With DFT-LDA, we obtain for the (001) tetragonal LaC₂ surface (13.1 Å thick) a density of states within about 0.2 eV of the Fermi level of 0.312 states/eV per atom.
Measurements on ZrSiO4 (I41/a) find a volume of 10.09 Å³/atom (diffraction). With rigid-ion Morse (force field), we obtain for reidite (ZrSiO₄) (I4₁/a) a volume of 10 Å³ per atom.
Calculations on WMoSi₄ (C2/m) with PET-OMAD-S (machine-learned potential) yield a lowest optical phonon at the zone centre (negative if imaginary) of 112.0 cm⁻¹.
With DFT (r2SCAN), we obtain for the (100) Cu2Sb-type MnAlGe surface (9.6 Å thick) a work function of 4.6 eV.
With DFT (r2SCAN), we obtain for a neutral Ta-on-Ge antisite in Ta₂SiGe (Pmm2) (32 atoms/cell) a mean outward shift of the defect site's first shell of neighbours of 0.011 Å and a largest shift of a host atom of 0.245 Å.
Calculations on InGa₂P₃ (Cmc2₁) with DFT (PBE) yield a volume of 23 Å³ per atom.
With DFT-LDA, we obtain for Pb₆S₃SeTe₂ (P2/m) (remark: doubtful: it includes the strain energy of another functional's geometry) a formation energy of -0.5 eV per atom.
Calculations on GeTiO₃ (R3̄) with rev-vdW-DF2 (remark: doubtful) yield a calculated band gap of 1.1 eV.
With DFT (r2SCAN), we obtain for a neutral Ge monovacancy (next to 1 Ge, 6 Pt and 1 Si) in Pt₈Ge₃Si₅ (Pm) (32 atoms/cell) a density of states within about 0.4 eV of the Fermi level of 0.233 states/eV per atom.
Measurements on In5P3As2 (alloy, F-43m) find a band gap of 0.93 eV (film, 4 K, photoluminescence). With DFT (PBEsol), we obtain for the (100) In₅P₃As₂ surface (I4̄m2) (6.3 Å thick) a calculated band gap of 0.4 eV.
With DFT (r2SCAN), we obtain for a substitutional Cu impurity at the Pd site in cubic PdSe₂ (1 of 8 replaced) a density of states within about 0.4 eV of the Fermi level of 0.544 states/eV per atom.
With PET-MAD-S 1.6 (machine-learned potential), we obtain for the (010) SnSi₇ surface (Cmm2) (14.3 Å film with H-terminated surfaces) a surface energy relative to the bulk and H2 molecules of 0.455 J/m².
Calculations on orthorhombic CaHfO₃ with DFT-LDA yield a calculated band gap of 4.5 eV.
With DFT (PBEsol), we obtain for HfZrGeSnO₈ (I4̄) a lattice constant a of 4.976 Å and a lattice constant c of 10.53 Å.
Experimentally, FeNi3 (Pm-3m) has an ordered moment of 2.97 μB (Cu3Au type, for Fe, ordered, neutron diffraction). Calculations on L12 FeNi3 (Pm-3m) with DFT (PBEsol) yield a density of states within about 0.4 eV of the Fermi level of 0.814 states/eV per atom, a spin polarisation near the Fermi level of -58.78 % and a largest spin moment on one atom of 2.866 μB.
With PBE+D3(BJ), we obtain for ZrSn₂SSe₅ (P3m1) a calculated widest gap near the Fermi level of 0.425 eV and a calculated gap between filled and empty levels of 0.425 eV.
Calculations on the (101̄0) wurtzite LiI surface (4.0 Å thick) with PBE+D2 (remark: doubtful: it includes the strain energy of another functional's geometry) yield a surface energy of 0.2 J/m².
With vdW-DF-C09, we obtain for a two-dimensional structure of NbMoS₄ (C2/m) (1 layer thick) a cleavage energy of 0.6 J/m².
With DFT (r2SCAN), we obtain for a neutral B-on-P antisite in B₆N₅P (R3) (48 atoms/cell) a mean outward shift of the defect site's first shell of neighbours of -0.087 Å and a largest shift of a host atom of 0.107 Å.
With DFT (r2SCAN), we obtain for a thin film exposing the (001) face of VNi₂ (~8 Å thick) a density of states within about 0.2 eV of the Fermi level of 1.368 states/eV per atom.
Calculations on a two-dimensional structure of ZrSn₂Se₆ (C2/m) (2-layer slab) with DFT-LDA yield an ionization energy of 5.9 eV.
With DFT-LDA, we obtain for a sheet of TaSnS2Se2 (Pm) (2 layers) a density of states within about 0.2 eV of the Fermi level of 0.400 states/eV per atom.
With DFT (PBE), we obtain for HfSnO₄ (P2₁/c) a calculated band gap of 2.4 eV.
With BLYP, we obtain for a neutral Zn monovacancy in chalcopyrite ZnGeP₂ (I4̄2d) (relative to the pure elements, supercell of 32 atoms) (remark: doubtful: it includes the strain energy of another functional's geometry) a formation energy of 2.3 eV.